{"compound": "trigonal Ti4Al2CN(11-20)", "space_group": "#164", "system": "7.6 Å slab", "method": "DFT-r2SCAN", "E_vac − EF [eV]": 3.23}
{"compound": "trigonal PbSi2(11-20)", "space_group": "#156", "system": "6.3 Å slab", "method": "DFT-PBE", "E_vac − EF [eV]": 4.58}
{"compound": "trigonal TiTaAlC(11-20)", "space_group": "#164", "system": "4.6 Å slab", "method": "DFT-r2SCAN", "E_vac − EF [eV]": 3.82}
{"compound": "TiSe", "system": "(001) film, about 9 Å thick", "method": "DFT-PBE", "E_vac − EF [eV]": 3.94}
{"compound": "rhombohedral V2CO(11-20)", "space_group": "#166", "system": "7.3 Å slab", "method": "DFT-PBEsol", "E_vac − EF [eV]": 4.02}
{"compound": "B2 NiAl(110)", "system": "10.2 Å slab", "method": "PW91", "E_vac − EF [eV]": 4.80, "observed": "work function 4.81 eV (CsCl structure (B2), (110) face, photoemission low-energy cutoff)"}
{"compound": "monoclinic Zn2As3I(001)", "space_group": "#15", "system": "15.4 Å slab", "method": "DFT (LDA)", "E_vac − EF [eV]": 4.98}
{"compound": "ferrite (Fe)", "system": "(111) slab, 9.0 Å slab", "method": "DFT-PBE", "E_vac − EF [eV]": 3.91, "observed": "work function 4.81 eV (bcc, single crystal, (111) face, photoemission)"}
{"compound": "rock-salt HfC", "space_group": "Fm-3m", "system": "(110) surface, 6.5 Å film", "method": "DFT-PBE", "E_vac − EF [eV]": 3.26, "observed": "HfC (Fm-3m): work function 3.4 eV"}
{"compound": "orthorhombic Cr2PAs(100)", "space_group": "#31", "system": "7.8 Å slab", "method": "PW91", "remark": "doubtful", "E_vac − EF [eV]": 4.49}
{"compound": "bcc Au(110)", "system": "9.2 Å slab", "method": "DFT (LDA)", "E_vac − EF [eV]": 5.60, "observed": "Au (fcc, Fm-3m): work function 5.2 eV (single crystal, (110) face)"}
{"compound": "BiScSTe2", "system": "zinc substituting for scandium in a sheet, Zn doping level: 25%", "method": "HSE03", "remark": "doubtful", "E_vac − EF [eV]": 6.14}
{"compound": "In2BiTe3", "system": "(10-10)-oriented film, roughly 8 Å in thickness, a {211} face of the cubic parent, outermost indium substituted with yttrium", "method": "PW91", "E_vac − EF [eV]": 4.92}
{"compound": "tetragonal W2Ga5(100)", "space_group": "#127", "system": "4.5 Å slab", "method": "DFT-PBE", "E_vac − EF [eV]": 4.32}
{"compound": "monoclinic Nb2W2Mo(100)", "space_group": "#12", "system": "6.5 Å slab", "method": "DFT (LDA)", "E_vac − EF [eV]": 3.81}
{"compound": "monoclinic Pd2GeSi(100)", "space_group": "#4", "system": "9.9 Å slab", "method": "DFT-PBEsol", "E_vac − EF [eV]": 4.59}